Calculated properties

[PBEsol] Ni2Co3Fe3 (#69), with the lattice vectors of Fe3Co3Pd2: electronic density of states near the Fermi level (within about 0.2 eV) = 0.988 states/eV per atom, spin polarization near the Fermi level = -67.77 %, max. atomic spin moment ms = 2.725 Bohr magnetons
[r2SCAN] AlKSeS (#2), P-1-type order, 43% pairs of dissimilar atoms (remark: doubtful): reciprocal of the direction-averaged inverse hole effective mass = 1.341 m_0
[HSE06] CO2 (P6222): calculated band gap = 8.7 eV
[HSE12] NiCo2Fe (#119): electronic density of states near the Fermi level (within about 0.2 eV) = 0.304 states/eV per atom, spin polarization near the Fermi level = -35.32 %, max. atomic spin moment ms = 3.383 Bohr magnetons
[HSE06] SnTaHf2S8 (#156): electronic density of states near the Fermi level (within about 0.4 eV) = 0.166 states/eV per atom
[PET-OMat-S (machine-learned potential)] Pb3AsClBr2 (#123): elastic stiffness c44 = 7.55 GPa, ν (Hill average) = 0.327, aggregate compressional wave velocity VP = 2.847 km s⁻¹, transverse elastic wave velocity in the polycrystal = 1.442 km s⁻¹, Debye temperature from elastic constants = 149.0 K
[LDA] CH6BF4N3 (#160), under 6 GPa (remark: doubtful): me* = 2.50 m_0
[r2SCAN] R-Nb2O5 (C2/m), -1.5% biaxial strain in the (100) plane: calculated band gap = 2.6 eV [lab value: unstrained Nb2O5 (phase not stated): band gap 3.4 eV (approximate)]
[LDA] CuZn3S4 (#215), +3% [111] uniaxial strain: electronic density of states near the Fermi level (within about 0.2 eV) = 0.585 states/eV per atom
[vdW-DF3-opt1] CsCl-type PbS, under 1.5 GPa: cell volume per atom = 23 Å3/atom [lab value: PbS (Fm-3m) at ambient pressure: volume 25.98 Å³/atom (200 K, diffraction)]
[r2SCAN] Ga2Cd3Sr (#191): ΔHf = -0.2 eV atom⁻¹
[SCAN+rVV10] HfCrF6 (#139), ferromagnetically ordered: calculated band gap = 1.2 eV
[PBEsol] ScPd8 (I4/mmm): calculated band gap = 0.0 eV
[r2SCAN] In2Al3AgSe8 (#81): reciprocal of the direction-averaged inverse hole effective mass = 0.993 m_0, median of the energy distribution of optical transitions = 5.644 eV
[MACE-MPA-0 (machine-learned potential)] AgCu3Ni6Ca2 (#44), -0.75% [001] uniaxial strain: cell volume per atom = 15 Å3/atom
[LDA] Ba2Fe2OSe2F2 (I4/mmm): net magnetization = 0.9 μB/atom
[WC] In2AuTi3 (#123): electronic density of states near the Fermi level (within about 0.2 eV) = 0.940 states/eV per atom
[PET-OMAD-S (machine-learned potential)] Cu2Pt3Ba (#191): lowest Γ-point phonon frequency excluding acoustic modes (imaginary reported as negative) = 68.66 cm⁻¹
[PBEsol] HgMg2SSe2 (#36): me* = 0.17 m_0
[PBEsol] Sc3Ir2Hg3 (P-62m): ΔHf = -0.6 eV atom⁻¹
[LDA] Ni2CoGe (F-43m): cell volume per atom = 11 Å3/atom
[HSE06] CrTi8 (#139): cell volume per atom = 17 Å3/atom
[LDA] IrCdF6 (#148), with the lattice vectors of HgIrF6: electronic density of states near the Fermi level (within about 0.2 eV) = 0.846 states/eV per atom, spin polarization near the Fermi level = -80.35 %
[rev-vdW-DF2] Ti3MnO8 (#166): cell volume per atom = 11 Å3/atom
[LDA] PtCu5Al6 (Cmmm): electronic density of states near the Fermi level (within about 0.4 eV) = 0.234 states/eV per atom
[MS-B86bl] AlZnRh4Sc2 (#166): electronic density of states near the Fermi level (within about 0.2 eV) = 0.325 states/eV per atom
[GAM] Ag2CsOCl (#123): ΔHf = -0.7 eV atom⁻¹
[r2SCAN] TlAgNa2F6 (#146): me* = 0.62 m_0
[MACE-MPA-0 (machine-learned potential)] TiAgCoCu (Pmmm) (remark: doubtful: it relaxed to a cell whose proportions differ from the given one's by over 8%): K0 = 130 GPa
[WC] TlLiNaPO4 (#82): me* = 0.67 m_0
[mBJ] ordered GaP0.875As0.125 (#42) (remark: doubtful): me* = 0.48 m_0
[r2SCAN] IrMoSi (#62): cell volume per atom = 14 Å3/atom